Simulation summary

We ran HSE06 on tetragonal MnSiO4 in I41md, tetragonal and found that its calculated E_g^dir is 2.84 eV, its ρ_calc is 4.83 g/cm^3 and its energy relative to competing phases is 104 meV atom⁻¹.
We ran r2SCAN+U+rVV10 on CaCu2O2 in I41/amd and found that its calculated E_g^dir is 2.18 eV.
When monoclinic Ge2MoO7 in C2, monoclinic is calculated with HSE06, the calculated E_g^dir is 3.86 eV.
We ran HSE06 on tetragonal TaRhO4 in I41md, tetragonal and found that its calculated E_g^dir is 2.75 eV and its calculated E_gap with SO coupling is 2.72 eV.
When tetragonal W2Cr3O15 in I-4, tetragonal is calculated with HSE06, the calculated E_g^dir is 3.53 eV and the calculated E_gap with SO coupling is 3.51 eV.
When α-GeSe in Pnma, orthorhombic is calculated with HSE06, the calculated E_g^dir is 1.38 eV and the calculated E_gap with SO coupling is 1.08 eV. In experiments on it, the smallest direct gap is 1.15 eV (single crystal, room-temperature absorption) and the band gap is 1.1 eV (orthorhombic, indirect).
We ran r2SCAN+U on FeMoF6 in P2/m and found that its calculated E_g^dir is 1.12 eV.
We ran r2SCAN on Ag2ZnRuO4 in P-1 and found that its calculated E_g^dir is 0.47 eV.